First-principles data

- Au3CuZn8 (space group #69): DFT-r2SCAN volume per atom 16.0 A^3/atom
- Ba5Hf2N6 (space group P-1): DFT-r2SCAN volume per atom 21.6 A^3/atom
- Ir2Zn (space group #8): DFT-r2SCAN volume per atom 14.0 A^3/atom
- C6H8AgBrN2 (space group #14): r²SCAN+rVV10 volume per atom 10.7 A^3/atom [lab value: volume = 11.34 Å³/atom (293 K, diffraction)]
- Cs2KNaSe2 (space group #72): r²SCAN+rVV10 volume per atom 35.8 A^3/atom
- CoGeMnRh (space group #216): DFT-r2SCAN volume per atom 12.8 A^3/atom
- BaLaNbO6Sr (space group #16): DFT-r2SCAN volume per atom 15.8 A^3/atom
- BaCdSb2Yb (space group #36): r²SCAN+rVV10 volume per atom 32.2 A^3/atom
- F6LiRhTl (space group #35): DFT-r2SCAN volume per atom 14.2 A^3/atom
- C4H12BN (space group P-1): r²SCAN+rVV10 volume per atom 7.2 A^3/atom [lab value: volume = 7.75 Å³/atom (173 K, diffraction)]
- NbVZn4 (space group #216): DFT-r2SCAN volume per atom 14.3 A^3/atom
- WCoIr2 (space group Amm2): DFT-r2SCAN volume per atom 13.7 A^3/atom
- C14H18N2OS (space group #2): r²SCAN+rVV10 volume per atom 9.5 A^3/atom
- Na3Sc2AlSe6 (space group C2/m): DFT-r2SCAN volume per atom 22.4 A^3/atom
- Ni3Se2Te4 (space group #12): DFT-r2SCAN volume per atom 21.1 A^3/atom
- Ir2RuSn7 (space group #42): DFT-r2SCAN volume per atom 20.8 A^3/atom